1. MgZnLa2Al2 (Immm): PET-MAD-S 1.6 (machine-learned potential) cell volume per atom 24.8 Å³/atom
2. GaAl₆P₄As₃ (R3m, No. 160), biaxially strained by -0.8% in the (0001) plane: PET-MAD-S 1.6 (machine-learned potential) cell volume per atom 21.2 Å³/atom
3. ordered Ti₂CTe₀.₅Se₀.₅ (P-6m2, No. 187): GGA-PBEsol cell volume per atom 13.8 Å³/atom
4. Pd₆Cd₂B (Fm-3m, No. 225): PET-MAD-S 1.6 (machine-learned potential) cell volume per atom 15.0 Å³/atom
5. ordered Zr₀.₅Ti₀.₅S₂ (P2/m, No. 10), biaxially strained by +3% in the (100) plane: DFT-LDA cell volume per atom 20.0 Å³/atom
6. Cd₈NbTi (P4/m, No. 83): r²SCAN (remark: doubtful) cell volume per atom 20.7 Å³/atom
7. Ga₅N₂P₂As (Imm2, No. 44), +1% [010] uniaxial strain: r²SCAN cell volume per atom 16.7 Å³/atom
8. HgYCsSe₃ (Cmcm, No. 63): GGA-PBEsol cell volume per atom 30.5 Å³/atom; vs measured: volume 30.65 Å³/atom (153 K, diffraction)
9. C5H14ClN3 (P21/c): r2SCAN+D3(BJ) cell volume per atom 8.5 Å³/atom; vs measured: volume 8.91 Å³/atom (120 K, diffraction)
10. Ta2NbGe3C6 (P3m1): r²SCAN cell volume per atom 13.1 Å³/atom
11. C8H7BrO2Ru (P-1): DFT-LDA (remark: doubtful: the cell isn't fully relaxed) cell volume per atom 10.9 Å³/atom; vs measured: volume 12.71 Å³/atom (298 K, diffraction)
12. Ga₂Al₃MnY₃ (P-62m, No. 189): optPBE-vdW cell volume per atom 20.2 Å³/atom
13. Lu6In2N (Fm-3m): PET-OMat-S (machine-learned potential) cell volume per atom 23.5 Å³/atom
14. BiSn₃Cu₄Ba₂ (P-4m2, No. 115): HSE cell volume per atom 24.4 Å³/atom
15. MgRb₂IBr₃ (Immm, No. 71), P = 1.5 GPa: GGA-PBEsol cell volume per atom 34.0 Å³/atom
16. ZnCsP (P-6m2, No. 187), -1.6% [1-100] uniaxial strain: PET-OMAD-S (machine-learned potential) cell volume per atom 27.0 Å³/atom
17. Ir₂FeAg (Fm-3m, No. 225): GGA-PBEsol cell volume per atom 14.1 Å³/atom
18. SnAl₅Pd₃Ru₃ (Cmm2, No. 35), biaxially strained by +1% in the (001) plane: GGA-PBEsol cell volume per atom 14.3 Å³/atom
19. TiZrHfSe₆ (P312, No. 149), biaxially strained by +1.5% in the (0001) plane: rev-vdW-DF2 cell volume per atom 24.3 Å³/atom
20. AlCuCr (I4mm, No. 107): WC (remark: not the ground state; doubtful) cell volume per atom 12.3 Å³/atom
21. Mn3Cu2Cd3 (Immm): GGA-PBEsol cell volume per atom 15.4 Å³/atom
22. C6H10Te6 (C2), at 6 GPa: HSE06+D3(BJ) cell volume per atom 12.4 Å³/atom
23. C9H9ClO3 (P21), at 0.5 GPa: rVV10 cell volume per atom 9.6 Å³/atom; vs measured: C9H9ClO3 (P21) at ambient pressure: volume 10.29 Å³/atom (122 K, diffraction)
24. W₃TiHf₂C₂ (P3m1, No. 156): r²SCAN cell volume per atom 14.9 Å³/atom